DFT results

Hf2 Si2 Zr1 [P4/mbm, #127] | r2SCAN | shear modulus G 99 GPa | elastic modulus (E) 242 GPa
Cu2GeSe4 [I-42m] | r2SCAN+rVV10 | formation enthalpy -0.21 eV/atom
Al1 N1 O2 Zn2 [Cmc2_1, #36] | the Bethe-Salpeter equation for an X-ray absorption spectrum (on r2SCAN's bands) | σ_abs at the first N K-edge XAS peak (BSE) 1.48 Mb
CuCdAlTe3 [Cm] | r2SCAN | r2SCAN phonon thermal conductivity in the a direction at 300 K from Boltzmann transport theory 4.86 W/(m K) | κ_lat,b (300 K, BTE, r2SCAN) 6.17 W/(m K) | r2SCAN BTE lattice thermal conductivity along c at 300 K 5.00 W/(m K) | thermal-conductivity-weighted median phonon mean free path at 300 K from r2SCAN BTE calculations 126.6 nm | direction-averaged phonon thermal conductivity of the isotopically pure crystal at 300 K from the Boltzmann transport equation with r2SCAN 5.44 W/(m K) | τ_4ph⁻¹/τ_tot⁻¹ for heat-carrying modes (r2SCAN-BTE, T = 300 K) 16.5 %
Ge1 In2 Mg1 N4 [Pmn2_1, #31] | r2SCAN+rVV10 | density 5.89 g cm⁻³ | decomposition energy ΔEd (compound minus competing phases) 12 meV per atom | cohesion energy 4.25 eV/atom
Ca2SiO4 (C2S) [Imma, #74] | r2SCAN | maximum directional lattice thermal conductivity at 300 K from the Boltzmann transport equation with r2SCAN 7.83 W/(m K)
Na4 Pb1 Se6 Si2 [C2, #5] | r2SCAN+rVV10 | net magnetization 0.00 μB per atom
Ca3 Lu4 O9 [R3, #146] | r2SCAN | calculated band gap 4.15 eV
Ag2CO3 [P21/m] | HSE06 | calculated band gap 2.06 eV; vs expt.: band gap 2.5 eV (monoclinic)
scheelite-type sodium perrhenate(101) surface | r2SCAN | VBM depth below vacuum 7.44 eV
Ba5 In4 S7 Te4 [Imm2, #44] | HSE06 | calculated min. direct gap 2.04 eV; vs expt.: band gap 2.13 eV (optical absorption edge)
Al3 Os1(110) surface [P4_2/mnm, #136] | r2SCAN | surface energy σ 1.89 J/m^2